Computed values

Task: estimate the GFN1-xTB (tight binding) result for GaAl2As3 (space group #44).
Answer: modulus of rigidity (Hill average) 28.65 GPa and polycrystalline Young's modulus (Hill) 74.61 GPa

Q: What does optB88-vdW give for diamond cubic silicon (space group #227)?
A: The modulus of rigidity (Hill average) is 63.51 GPa, the polycrystalline Young's modulus (Hill) is 153.8 GPa, the C11 is 153.2 GPa, the C12 is 56.23 GPa and the C44 is 76.08 GPa.
In the lab, it shows a shear modulus of 66.2 GPa, a Young's modulus of 162 GPa, a C11 of 165.6 GPa (298 K), a C12 of 63.9 GPa (cubic, single crystal, 298 K) and a C44 of 79.6 GPa (single crystal, 298 K, adiabatic).

Task: estimate the MACE-MPA-0 (machine-learned potential) result for FeNiSi2 (space group #31).
Answer: modulus of rigidity (Hill average) 103.7 GPa, polycrystalline Young's modulus (Hill) 259.1 GPa, Poisson's ratio (Hill) 0.249, longitudinal acoustic velocity (polycrystalline average) 7.187 km s⁻¹, polycrystalline shear wave velocity 4.156 km s⁻¹ and θ_D^el 603.3 K

Q: What does SevenNet-0 (machine-learned potential) give for AsPNb2O8 (space group #7)?
A: The modulus of rigidity (Hill average) is 15.02 GPa, the polycrystalline Young's modulus (Hill) is 41.24 GPa, the highest Gamma-point phonon wavenumber of the calculated cell is 899.3 1/cm, the formation energy referenced to the Pna21 phases of AsNbO4 and PNbO4 is 3.312 meV atom⁻¹, the Poisson's ratio (Hill) is 0.373 and the longitudinal acoustic velocity (polycrystalline average) is 4.237 km s⁻¹.

Q: What does PET-OMAD-S (machine-learned potential) give for Si5Ge3 (space group P-43m)?
A: The modulus of rigidity (Hill average) is 47.28 GPa, the polycrystalline Young's modulus (Hill) is 118.4 GPa, the mixing enthalpy (reference states: Si and Ge, both in space group Fd-3m) is 10.03 meV atom⁻¹, the Poisson's ratio (Hill) is 0.252, the H_V (empirical estimate) is 7.140 GPa and the longitudinal acoustic velocity (polycrystalline average) is 6.331 km s⁻¹.

Q: What does SevenNet-0+D3(BJ) (machine-learned potential) give for In2GaAlO6 (space group #148)?
A: The modulus of rigidity (Hill average) is 76.96 GPa, the polycrystalline Young's modulus (Hill) is 197.1 GPa, the C11 is 319.1 GPa, the C12 is 147.8 GPa, the C13 is 73.85 GPa and the C33 is 192.0 GPa.

Q: What does PET-OMAD-S (machine-learned potential) give for Hf3Zr (space group Imm2)?
A: The modulus of rigidity (Hill average) is 42.09 GPa, the polycrystalline Young's modulus (Hill) is 110.0 GPa, the highest Gamma-point phonon wavenumber of the calculated cell is 155.0 1/cm, the mixing enthalpy (reference states: Hf and Zr, both in space group P63/mmc) is -0.792 meV atom⁻¹, the Poisson's ratio (Hill) is 0.307 and the longitudinal acoustic velocity (polycrystalline average) is 3.564 km s⁻¹.

Task: estimate the rigid-ion Morse (force field) result for BaCa3Ti4O12 (space group #229).
Answer: modulus of rigidity (Hill average) 87.68 GPa, polycrystalline Young's modulus (Hill) 225.0 GPa and highest Gamma-point phonon wavenumber of the calculated cell 796.4 1/cm

Q: What does MACE-MPA-0+D3(BJ) (machine-learned potential) give for Zn2HfGeO6 (space group #146)?
A: The modulus of rigidity (Hill average) is 88.87 GPa, the polycrystalline Young's modulus (Hill) is 230.3 GPa, the highest Gamma-point phonon wavenumber of the calculated cell is 727.4 1/cm, the formation energy referenced to the R3c phases of ZnHfO3 and ZnGeO3 is -5.183 meV atom⁻¹, the Poisson's ratio (Hill) is 0.296 and the longitudinal acoustic velocity (polycrystalline average) is 6.432 km s⁻¹.

Q: What does SevenNet-0 (machine-learned potential) give for CaMg3Te8 (space group #148)?
A: The modulus of rigidity (Hill average) is 6.44 GPa, the polycrystalline Young's modulus (Hill) is 18.23 GPa, the highest Gamma-point phonon wavenumber of the calculated cell is 198.1 1/cm, the formation energy referenced to the Pa-3 phases of MgTe2 and CaTe2 is -0.477 meV atom⁻¹, the Poisson's ratio (Hill) is 0.415 and the longitudinal acoustic velocity (polycrystalline average) is 2.976 km s⁻¹.

Q: What does PET-OMat-S+D3(BJ) (machine-learned potential) give for BiSbTe3 (space group #10)?
A: The modulus of rigidity (Hill average) is 16.42 GPa and the polycrystalline Young's modulus (Hill) is 42.76 GPa.

Q: What does PET-OMat-S (machine-learned potential) give for CdHgZn3S5 (space group #160)?
A: The modulus of rigidity (Hill average) is 24.66 GPa, the polycrystalline Young's modulus (Hill) is 65.02 GPa, the C11 is 89.98 GPa, the C12 is 43.76 GPa, the C13 is 39.06 GPa and the C33 is 114.8 GPa.

Q: What does PBEsol give for beta-Sn3N4 (space group P63/m)?
A: The modulus of rigidity (Hill average) is 31.38 GPa, the polycrystalline Young's modulus (Hill) is 86.27 GPa, the C11 is 142.8 GPa, the C12 is 108.9 GPa, the C13 is 71.42 GPa and the C33 is 257.8 GPa.
In the lab, Sn3N4 (γ, spinel, Fd-3m) shows a shear modulus of 64 GPa (nanoindentation).

Task: estimate the PET-OMat-S (machine-learned potential) result for TiTaRuCo (space group #99).
Answer: modulus of rigidity (Hill average) 74.47 GPa, polycrystalline Young's modulus (Hill) 198.8 GPa, C11 300.3 GPa, C12 132.8 GPa, C13 165.2 GPa and C33 282.4 GPa

Task: estimate the MACE-MPA-0 (machine-learned potential) result for Sr6MgCdIr2O12 (space group #155).
Answer: modulus of rigidity (Hill average) 49.13 GPa, polycrystalline Young's modulus (Hill) 127.3 GPa, highest Gamma-point phonon wavenumber of the calculated cell 577.0 1/cm, formation energy referenced to the R-3c phases of Sr3CdIrO6 and Sr3MgIrO6 3.298 meV atom⁻¹, Poisson's ratio (Hill) 0.296 and longitudinal acoustic velocity (polycrystalline average) 5.117 km s⁻¹

Task: estimate the PET-OMat-S+D3(BJ) (machine-learned potential) result for CdHg2S3 (space group Cmc21).
Answer: modulus of rigidity (Hill average) 15.13 GPa, polycrystalline Young's modulus (Hill) 41.66 GPa, highest Gamma-point phonon wavenumber of the calculated cell 288.3 1/cm, formation energy referenced to the P63mc phases of CdS and HgS 2.473 meV atom⁻¹, Poisson's ratio (Hill) 0.377 and longitudinal acoustic velocity (polycrystalline average) 3.419 km s⁻¹